As measured, BaO (Fm-3m) has a density of 5.992 g/cm³. B8 BaO was studied in DFT (r2SCAN), where its unit-cell edge length a equals 3.785 Å, its cell length c equals 6.615 Å, its D_calc equals 6.204 g cm⁻³, its mean NN distance equals 2.740 Å and its minimum distance from Ba to any other atom equals 2.740 Å.
Within DFT (r2SCAN), Ti₄NiCu (P4/mmm) is found to have a unit-cell edge length a of 2.962 Å, a cell length c of 10.15 Å, a D_calc of 5.853 g cm⁻³ and a mean NN distance of 2.644 Å.
MgHg₂ZnSe₄ (R3m) (ε_[0001] = +0.8%, uniaxial) was studied in DFT (r2SCAN), where its unit-cell edge length a equals 4.225 Å, its cell length c equals 41.92 Å, its D_calc equals 6.201 g cm⁻³, its mean NN distance equals 2.561 Å, its min. Mg–1NN distance equals 2.573 Å and its longest Mg bond length in the first coordination shell equals 2.581 Å.
MgIn2SnO6 (R3) (-0.5% uniaxial strain along [1-100]) was studied in DFT (r2SCAN), where its unit-cell edge length a equals 5.365 Å, its cell length c equals 14.32 Å, its D_calc equals 6.520 g cm⁻³, its mean NN distance equals 2.063 Å, its min. O–1NN distance equals 2.040 Å and its longest O bond length in the first coordination shell equals 2.274 Å.
Ca₂Pd₃Sb (R3̄m) was studied in DFT (r2SCAN), where its unit-cell edge length a equals 5.670 Å, its cell length c equals 13.07 Å, its D_calc equals 7.134 g cm⁻³ and its mean NN distance equals 2.874 Å.
Measurements on unstrained CdS (P63mc) find a density of 4.82 g/cm³ (300 K). Measurements on unstrained CdS (wurtzite, P63mc) find a = 4.14, c = 6.72 Å (298 K). Within DFT (r2SCAN), wurtzite CdS (P6₃mc) (ε_[0001] = +2%, uniaxial) is found to have a unit-cell edge length a of 4.137 Å, a cell length c of 6.902 Å, a D_calc of 4.690 g cm⁻³, a mean NN distance of 2.549 Å, a min. Cd–1NN distance of 2.549 Å and a longest Cd bond length in the first coordination shell of 2.561 Å.
InAlPSb (Pmm2) (at 2 gigapascals) was studied in DFT (r2SCAN), where its unit-cell edge length a equals 4.170 Å, its cell length b equals 4.244 Å, its cell length c equals 5.977 Å, its D_calc equals 4.624 g cm⁻³, its mean NN distance equals 2.503 Å and its min. Al–1NN distance equals 2.416 Å.
GaAl₂As₂Sb (I4̄m2) (at 3 gigapascals) was studied in DFT (r2SCAN), where its unit-cell edge length a equals 4.077 Å, its cell length c equals 17.30 Å, its D_calc equals 4.566 g cm⁻³, its mean NN distance equals 2.473 Å, its min. As–1NN distance equals 2.448 Å and its longest As bond length in the first coordination shell equals 2.455 Å.
TiSnPtSe₆ (P3m1) ((0001)-plane biaxial strain: +1.2%) was studied in r2SCAN+D3(BJ), where its unit-cell edge length a equals 3.749 Å, its cell length c equals 17.37 Å, its D_calc equals 6.562 g cm⁻³, its mean NN distance equals 2.601 Å, its min. Sn–1NN distance equals 2.689 Å and its longest Sn bond length in the first coordination shell equals 2.693 Å.
WRu5Al4 (P4/mmm) was studied in DFT (r2SCAN), where its unit-cell edge length a equals 3.002 Å, its cell length c equals 15.10 Å, its D_calc equals 9.732 g cm⁻³ and its mean NN distance equals 2.585 Å.
Within hybrid DFT (HSE06), CsRbK₂OI₂ (I4mm) is found to have a unit-cell edge length a of 5.454 Å, a cell length c of 18.65 Å, a D_calc of 3.392 g cm⁻³ and a mean NN distance of 3.012 Å.
Within HSE06+D3, AsCl₂Br (P1) (at 4 gigapascals) is found to have a unit-cell edge length a of 3.851 Å, a cell length b of 5.240 Å, a cell length c of 5.954 Å, a D_calc of 3.684 g cm⁻³, a mean NN distance of 2.231 Å and a min. As–1NN distance of 2.192 Å.
Measurements on LaNbO4 (C2/c) find a = 7.358, b = 11.538, c = 5.213 Å (single crystal, single-crystal X-ray diffraction, on the paper's own axes). Measurements on unstrained LaNbO4 (monoclinic, C2/c) find a density of 5.906 g/cm³ (powder, X-ray density, XRD unit cell). fergusonite LaNbO4 (C2/c) (-0.8% uniaxial strain along [001]) was studied in DFT (r2SCAN), where its unit-cell edge length a equals 7.353 Å, its cell length b equals 11.56 Å, its cell length c equals 5.196 Å, its D_calc equals 5.878 g cm⁻³, its mean NN distance equals 1.973 Å and its min. Nb–1NN distance equals 1.852 Å.
LaPt₂Zn₂ (Fmmm) was studied in DFT (r2SCAN), where its unit-cell edge length a equals 5.717 Å, its cell length b equals 5.744 Å, its cell length c equals 11.83 Å, its D_calc equals 11.28 g cm⁻³, its mean NN distance equals 2.697 Å and its mean nearest-neighbour (NN) distance of zinc for a coordination number of 8 equals 2.722 Å.
Within DFT (r2SCAN), SnSi₂ (I4₁/amd) ((001)-plane biaxial strain: -0.75%) is found to have a unit-cell edge length a of 4.070 Å, a cell length c of 17.65 Å, a D_calc of 3.973 g cm⁻³, a mean NN distance of 2.457 Å, a min. Si–1NN distance of 2.400 Å and a longest Si bond length in the first coordination shell of 2.570 Å.
Pb5SnS4Se2 (P-3m1) (+1.2% biaxial strain in the (11-20) plane) was studied in DFT (r2SCAN), where its unit-cell edge length a equals 4.283 Å, its cell length c equals 21.10 Å, its D_calc equals 7.216 g cm⁻³, its mean NN distance equals 3.000 Å, its min. Se–1NN distance equals 3.072 Å and its longest Se bond length in the first coordination shell equals 3.099 Å.
Within DFT (r2SCAN), AgCd₂GaTe₄ (I4̄2m) is found to have a unit-cell edge length a of 6.463 Å, a cell length c of 12.62 Å, a D_calc of 5.751 g cm⁻³, a mean NN distance of 2.711 Å and a mean nearest-neighbour (NN) distance of cadmium for a coordination number of 4 of 2.831 Å.
Within DFT (r2SCAN), TiNb₃CN₃ (Pm3̄m) is found to have a unit-cell edge length a of 4.393 Å, a D_calc of 7.455 g cm⁻³ and a mean NN distance of 2.196 Å.
Rb3KI4 (Cmmm) (-1% biaxial strain in the (001) plane) was studied in DFT (r2SCAN), where its unit-cell edge length a equals 10.26 Å, its cell length b equals 14.51 Å, its cell length c equals 5.221 Å, its D_calc equals 3.431 g cm⁻³, its mean NN distance equals 3.607 Å and its min. K–1NN distance equals 3.567 Å.
WCo₂Ni (I4/mmm) was studied in DFT (r2SCAN), where its unit-cell edge length a equals 3.613 Å, its cell length c equals 6.992 Å, its D_calc equals 13.11 g cm⁻³ and its mean NN distance equals 2.514 Å.
Within DFT (r2SCAN), MgHf3N4 (Pm-3m) is found to have a unit-cell edge length a of 4.485 Å, a D_calc of 11.33 g cm⁻³, a mean NN distance of 2.243 Å, a min. N–1NN distance of 2.243 Å and a longest N bond length in the first coordination shell of 2.243 Å.
Within DFT (r2SCAN), HfPt₂Au (I4/mmm) ((001)-plane biaxial strain: -0.5%) is found to have a unit-cell edge length a of 4.046 Å, a cell length c of 8.103 Å, a D_calc of 19.17 g cm⁻³, a mean NN distance of 2.861 Å, a min. Au–1NN distance of 2.861 Å and a longest Au bond length in the first coordination shell of 2.863 Å.
In experiments on BeO (wurtzite, P63mc) at ambient pressure, the density is 3.01 g/cm³ (X-ray density). BeO (Pm3̄n) (at 15 gigapascals) was studied in DFT (r2SCAN), where its unit-cell edge length a equals 4.535 Å, its D_calc equals 2.671 g cm⁻³, its mean NN distance equals 1.604 Å, its min. O–1NN distance equals 1.604 Å, its longest O bond length in the first coordination shell equals 1.604 Å and its volume strain ε_V equals -7.138 %.
Sr₂SiF₈ (C2/m) (ε_[001] = +3%, uniaxial) was studied in hybrid DFT (HSE06), where its unit-cell edge length a equals 9.634 Å, its cell length b equals 7.392 Å, its cell length c equals 4.799 Å, its D_calc equals 3.678 g cm⁻³, its mean NN distance equals 1.934 Å and its min. Si–1NN distance equals 1.657 Å.
When unstrained SnO2 (cassiterite, P42/mnm) is measured, the density is 6.99 g/cm³ (gem-quality mineral). When unstrained SnO2 (rutile, P42/mnm) is measured, a = 4.74, c = 3.19 Å. Within DFT (r2SCAN), rutile SnO₂ (P4₂/mnm) ((110)-plane biaxial strain: +3.6%) is found to have a unit-cell edge length a of 4.816 Å, a cell length c of 3.316 Å, a D_calc of 6.516 g cm⁻³, a mean NN distance of 2.084 Å, a min. Sn–1NN distance of 2.047 Å and a longest Sn bond length in the first coordination shell of 2.142 Å.
Within r2SCAN+D3(BJ), InGa₅Te₃Se₃ (Cm) (ε_[010] = +2%, uniaxial) is found to have a unit-cell edge length a of 16.98 Å, a cell length b of 4.046 Å, a cell length c of 10.36 Å, a D_calc of 5.211 g cm⁻³, a mean NN distance of 2.512 Å and a min. In–1NN distance of 2.606 Å.
In experiments on unstrained La2O3 (hexagonal, P-3m1), a = 3.94, c = 6.13 Å and the density is 6.51 g/cm³ (X-ray). hexagonal La2O3 (P-3m1) (+1.5% uniaxial strain along [1-100]) was studied in DFT (r2SCAN), where its unit-cell edge length a equals 3.971 Å, its cell length c equals 6.107 Å, its D_calc equals 6.568 g cm⁻³, its mean NN distance equals 2.437 Å, its min. O–1NN distance equals 2.371 Å and its longest O bond length in the first coordination shell equals 2.792 Å.
Within HSE06+D3, Mg₂VI₆ (P3̄1m) is found to have a unit-cell edge length a of 7.151 Å, a cell length c of 7.025 Å, a D_calc of 4.596 g cm⁻³, a mean NN distance of 2.871 Å and a mean nearest-neighbour (NN) distance of magnesium for a coordination number of 6 of 2.909 Å.
Nb₄GaC₂P (P6̄m2) was studied in DFT (r2SCAN), where its unit-cell edge length a equals 3.240 Å, its cell length c equals 12.40 Å, its D_calc equals 7.310 g cm⁻³ and its mean NN distance equals 2.323 Å.
Within DFT (PBEsol), Sn₂PbSTe₂ (Cm) is found to have a unit-cell edge length a of 7.548 Å, a cell length b of 4.357 Å, a cell length c of 10.63 Å, a D_calc of 6.953 g cm⁻³, a mean NN distance of 3.026 Å and a mean nearest-neighbour (NN) distance of lead for a coordination number of 6 of 3.091 Å.
Experimentally, CaAl2O4 (P21/m) has a = 5.556, b = 3.763, c = 7.056 Å (on the paper's own axes). Experimentally, CaAl2O4 (P21/c) has a density of 2.98 g/cm³. Within DFT (r2SCAN), CaAl₂O₄ (P2₁/m) is found to have a unit-cell edge length a of 5.559 Å, a cell length b of 3.762 Å, a cell length c of 7.052 Å, a D_calc of 3.631 g cm⁻³, a mean NN distance of 1.945 Å and a ∠(a, c) of the conventional cell of 101.4 deg.
Within DFT (r2SCAN), Cs2LiScCl6 (Fm-3m) (at 1 GPa) is found to have a unit-cell edge length a of 10.15 Å, a D_calc of 3.364 g cm⁻³, a mean NN distance of 2.719 Å and a Sc-site bond length averaged over the 6 nearest neighbours of 2.489 Å.